[GGA-PBEsol] 2H-aluminum phosphide, under uniaxial strain of +1% in the [11-20] direction (remark: without LO-TO splitting): highest zone-center phonon = 430 cm⁻¹
[PET-OMat-S (machine-learned potential)] Zr8C3N5 (C2/m), C2/m order with 54% unlike pairs (remark: without LO-TO splitting): highest zone-center phonon = 598 cm⁻¹
[PET-OMat-S (machine-learned potential)] D022 tantalum trialuminide, under uniaxial strain of -2% in the [001] direction (remark: without LO-TO splitting): highest zone-center phonon = 346 cm⁻¹
[rev-vdW-DF2] Ba3SeTe2 (P-6m2, No. 187) (remark: without LO-TO splitting): highest zone-center phonon = 141 cm⁻¹
[WC] ZnPbS2 (zinc lead sulfide) (R-3m, No. 166) (remark: without LO-TO splitting): highest zone-center phonon = 279 cm⁻¹
[LDA] MgCdSe2 (P3m1) (remark: without LO-TO splitting): highest zone-center phonon = 279 cm⁻¹
[GGA-PBE] AlVC2 (aluminum vanadium carbide) (R3m, No. 160) (remark: without LO-TO splitting): highest zone-center phonon = 805 cm⁻¹
[bond-order (force field)] CdZnTe2 (cadmium zinc telluride) (P3m1, No. 156) (remark: without LO-TO splitting): highest zone-center phonon = 225 cm⁻¹
[GGA-PBE] YInN2 (P4/nmm), +1.5% biaxial strain in the (001) plane, other dimensions held (remark: without LO-TO splitting): highest zone-center phonon = 576 cm⁻¹
[r²SCAN] vanadium nitride (F-43m, No. 216) (remark: without LO-TO splitting): highest zone-center phonon = 532 cm⁻¹
[r²SCAN] bismuth telluroiodide, two-dimensional structure, both in-plane lattice constants changed by +1% (remark: without LO-TO splitting): highest zone-center phonon = 151 cm⁻¹
[GFN1-xTB (tight binding)] SnC7 (tin carbide) (P-43m, No. 215) (remark: without LO-TO splitting): highest zone-center phonon = 1262 cm⁻¹
[GGA-PBE] cotunnite-type strontium hydride, (001) biaxial strain, ε = -1.2% (remark: without LO-TO splitting): highest zone-center phonon = 1049 cm⁻¹
[PBE+D3(BJ)] rock-salt CaO (Fm-3m), at 6 GPa (remark: without LO-TO splitting): highest zone-center phonon = 322 cm⁻¹; vs lab value: CaO (Fm-3m) at ambient pressure: highest zone-centre phonon = 295 cm⁻¹ (infrared dielectric response)
[GFN1-xTB (tight binding)] InGaN2 (indium gallium nitride) (P3m1, No. 156), external pressure of 3 GPa (remark: without LO-TO splitting): highest zone-center phonon = 488 cm⁻¹
[SevenNet-0 (machine-learned potential)] HZO (C2/m, No. 12), keeping the HfTiO4 lattice (remark: without LO-TO splitting): highest zone-center phonon = 906 cm⁻¹
[r2SCAN+rVV10] half-Heusler BiNiY (F-43m, No. 216), (001) biaxial strain, ε = -3% (remark: without LO-TO splitting): highest zone-center phonon = 206 cm⁻¹
[PET-OMat-S (machine-learned potential)] cadmium bromide, two-dimensional structure, both in-plane lattice constants changed by +1.5% (remark: without LO-TO splitting): highest zone-center phonon = 161 cm⁻¹
[GGA-PBEsol] L12 NbRu3 (Pm-3m), at 2.5 GPa (remark: without LO-TO splitting): highest zone-center phonon = 214 cm⁻¹
[GFN1-xTB (tight binding)] GeSi4C4Sn (P3m1) (remark: without LO-TO splitting): highest zone-center phonon = 816 cm⁻¹
[PET-OMat-S (machine-learned potential)] Ru4Ge3Si (R3, No. 146) (remark: without LO-TO splitting): highest zone-center phonon = 396 cm⁻¹
[PET-OMat-S (machine-learned potential)] MgCaSeTe (R3m, No. 160) (remark: without LO-TO splitting): highest zone-center phonon = 260 cm⁻¹
[GGA-PBE] CuPt-ordered GaInAs2, (0001) biaxial strain, ε = -0.5% (remark: without LO-TO splitting): highest zone-center phonon = 236 cm⁻¹
[LDA] BiScSe2Te (R3m, No. 160) (remark: without LO-TO splitting): highest zone-center phonon = 248 cm⁻¹